Simulation summary

RbLiCu$_2$S$_3$ [Ama2]; DFT (r2SCAN); total magnetic moment per atom: 0.00 μB/atom
cesium bismuthide [P6$_3$/mmc]; DFT (PBE); total magnetic moment per atom: 0.00 μB/atom
Li$_6$MgSi$_2$ [P3m1]; DFT (PBE); enthalpy of formation: -0.25 eV atom⁻¹
MgVMnH$_6$ [F$\bar{4}$3m]; DFT (r2SCAN); enthalpy of formation: -0.13 eV atom⁻¹
MnF3 [R-3c]; DFT (r2SCAN); mean atomic volume: 13.6 A^3/atom [observed: MnF3 (C2/c): volume 12.55 Å³/atom (diffraction)]
Ruddlesden-Popper Sr$_2$CoO$_4$; DFT (r2SCAN); total magnetic moment per atom: 0.29 μB/atom
defect chalcopyrite ZnGa2Se4 [I-4]; r2SCANh; computed electronic band gap: 2.63 eV [observed: band gap 2.2 eV (defect chalcopyrite, 298 K, approximate)]
AuScO$_2$ [P6$_3$/mmc]; DFT (PBEsol); mean atomic volume: 13.5 A^3/atom
W$_2$IrB$_6$ [Cmcm]; DFT (PBE); total magnetic moment per atom: 0.00 μB/atom
La$_2$CrMoO$_6$ [P2$_1$/c]; DFT (r2SCAN); computed minimum direct band gap: 1.92 eV
HgAl$_2$Te$_4$ [C2/m]; DFT (r2SCAN); density: 5.36 g cm⁻³; energy relative to competing phases: 46 meV/atom; cohesive energy (E$_{coh}$): 2.83 eV atom⁻¹ [observed: HgAl2Te4 (phase not stated): density 5.81 g/cm³ (structure assignment uncertain)]
B2AsP [P-4m2]; DFT (r2SCAN); mean atomic volume: 12.7 A^3/atom